DFT results

When LiZn12 (I4/mmm, No. 139) is calculated with DFT-r2SCAN, the V/N is 15.0 Å3/atom.
When Al4SbAs3 (P-43m, No. 215) is calculated with DFT-PBEsol, the V/N is 24.3 Å3/atom.
When CaPt3Si2 (C2/m, No. 12) is calculated with DFT-r2SCAN, the net magnetization is 0.00 μ_B/atom.
When Zn16AsSe15 (Cm) is calculated with r²SCANh, the V/N is 22.8 Å3/atom.
We ran r²SCAN+rVV10 on Pb31CoSe32 (P4/mmm, No. 123) and found that its site magnetic moment (max.) is 2.48 Bohr magnetons, its spontaneous magnetization is 0.00 T and its energy by which FM order is favored over the best competing order is -7 meV per magnetic atom.
We ran DFT-HSE06 on Ba2ZnMoO6 (Fm-3m, No. 225) and found that its calculated Eg is 3.61 eV.
We ran DFT-r2SCAN on TmBi2O4Br (P4/mmm, No. 123) and found that its crystal elongation from the Wulff construction is 1, its flatness of the equilibrium crystal shape is 1.91, its fractional area of the dominant set of symmetry-equivalent faces on the Wulff polyhedron is 53 %, its Wulff-shape surface energy Σγ_hkl A_hkl/ΣA_hkl is 0.53 J/m2, its formation energy of a 5 nm nanoparticle is -2.127 eV atom⁻¹ and its equilibrium morphology sphericity is 0.86.
We ran DFT-r2SCAN on Pd4Zn (R-3m, No. 166) and found that its V/N is 14.6 Å3/atom.
When Ge4TeSe3 (P3m1) is calculated with r²SCAN+rVV10, the K0 is 32 GPa. In the lab, Ge4TeSe3 (alloy, P63mc) shows a bulk modulus of 20 GPa (synchrotron powder XRD in a diamond anvil cell).
When the (010) facet of SrMg2Pt (Cmcm, No. 63) is calculated with RPBE (remark: on (010), next to Mg and Sr), the dissociative adsorption barrier of gas-phase H2 (RPBE) is 0.62 eV, the RPBE transition-state energy for H2 dissociation is 0.62 eV and the RPBE dissociative adsorption energy of H2 (adjacent fragments) is -0.70 eV.
When the (102) facet of CdIn2GeN4 (I-42m, No. 121) is calculated with r²SCAN+rVV10, the E_surf is 1.83 J/m2.
We ran DFT-r2SCAN on Sr5Au2O8 (I4/mmm, No. 139) and found that its crystallographic density Dx is 7.07 g/cm3, its signed distance to the hull of all other phases (positive above) is -32 meV atom⁻¹ and its cohesive energy per atom is 4.77 eV atom⁻¹.
When ErAsSe (Pnma) is calculated with DFT-r2SCAN, the K0 is 83 GPa.
We ran DFT-r2SCAN on SrPd3Al2 (P6/mmm, No. 191) and found that its E_f is -0.86 eV atom⁻¹.
We ran DFT-r2SCAN on a neutral N vacancy in AcHf2N3 (Immm) and found that its net magnetic moment of the vacancy supercell relative to the pristine supercell is 0.00 Bohr magnetons.
When AgAlSiSe4 (I-4) is calculated with DFT-r2SCAN, the crystallographic density Dx is 4.45 g/cm3, the signed distance to the hull of all other phases (positive above) is 8 meV atom⁻¹ and the cohesive energy per atom is 3.68 eV atom⁻¹.
We ran the study of doping limits (r²SCAN, against HSE06's band edges) on AgZn2AlSe4 (I-42m, No. 121) and found that its upper limit of the Fermi level under n-type doping, measured down from the CBM is 0.66 eV, its VBM-referenced Fermi energy at the hole-doping limit is 0.47 eV and its larger of the doping-limit offsets EC − E_lim(n) and E_lim(p) − EV is 0.66 eV.
When the (110) facet of Ag2CdSnSeS3 (Pc, No. 7) is calculated with DFT-r2SCAN, the E_surf is 0.27 J/m2.
We ran band alignment (HSE06, as a correction to r²SCAN+rVV10) on the (100) surface of CdZr(AsO4)2 (I-4m2) and found that its minimum band offset relative to silicon (HSE06) is 0.69 eV, its VBO relative to Si (HSE06, lowest-energy facet, positive for a VBM below that of Si) is 3.39 eV and its CBO vs Si (HSE06, most stable facet) is 0.69 eV.
We ran DFT-r2SCAN on the (100) surface of CaPd4P3 (Pnma) and found that its work function Φ is 4.68 eV.
When WTe4O5F20 (P-1, No. 2) is calculated with r²SCAN+rVV10, the rigidity modulus is 8 GPa and the elastic modulus (E) is 20 GPa.
When GeSi3 (P-4m2) is calculated with DFT-r2SCAN, the crystallographic density Dx is 3.14 g/cm3, the signed distance to the hull of all other phases (positive above) is 8 meV atom⁻¹ and the cohesive energy per atom is 4.46 eV atom⁻¹.
We ran DFT-r2SCAN on Y3Hf(PO4)4 (P1) (remark: the magnetic order is undecided) and found that its net magnetization is 0.04 μ_B/atom.
We ran r²SCAN+rVV10 on the (001) surface of Bi3GeSe6 (Cmc21) and found that its E_surf is 0.29 J/m2.